First-principles data

crystal & symmetry & case & method & result & expt. \\
\hline
Mg5CrNi2O8 & P4/mmm & - & HSE06 & cell volume per atom 9.4 Å3/atom & - \\
Ba1 Br1 Lu1 Te2 & No. 123 & - & r2SCAN & C13 14.05 GPa; C33 95.89 GPa; C44 14.04 GPa; Poisson's ratio (Voigt–Reuss–Hill average) 0.274; isotropic aggregate V_P 3.460 km/s; speed of sound (shear waves, polycrystal) 1.931 km/s & - \\
Co5Ni4 & I4/mmm & +0.75% shear strain between [001] and [110] & EAM (force field) & strain energy 0.180 meV/atom; τ 0.647 GPa & - \\
CO2 & P42/mnm & at 1.5 GPa & TASK & calculated energy band gap 9.03 eV & - \\
D03-ordered triiron aluminide & - & under biaxial strain of +2% in the (111) plane, other dimensions fixed & PBEsol & nearest-neighbor distance averaged over all atoms 2.450 angstrom; minimum first-shell distance around Al 2.456 angstrom; largest Al–ligand distance in the first coordination shell 2.494 angstrom & - \\
As2 Mg2 O8 Pb1 & No. 148 & - & LAK & calculated energy band gap 4.32 eV & - \\
C1 Ge1 Si8 & No. 160 & - & MS-PBEl & DOS within ~0.2 eV of E_F 0.029 states/eV per atom & - \\
Al6 Cu1 Ni1 Pt2 & No. 38 & - & LDA & DOS within ~0.2 eV of E_F 0.251 states/eV per atom & - \\
C11H17NO3 & No. 1 & +0.75% uniaxial deformation along [001] & rVV10 & largest H–ligand distance in the first coordination shell 1.105 angstrom; average Poisson strain -0.322 % & - \\
Bi2 O6 Te1 & No. 41 & under biaxial strain of +1.5% in the (001) plane, other dimensions fixed & r2SCAN & calculated E_g^dir 1.840 eV & - \\
Cu1 Pt7 & No. 225 & -1% uniaxial deformation along [111] & PET-OMAD-S (machine-learned potential) & cell volume per atom 14.5 Å3/atom & unstrained Cu1 Pt7 (Fm-3m): volume 14.77 Å³/atom (diffraction) \\
Hg4 Pb1 S3 Se2 & No. 107 & - & r²SCAN-L & DOS within ~0.2 eV of E_F 0.304 states/eV per atom & - \\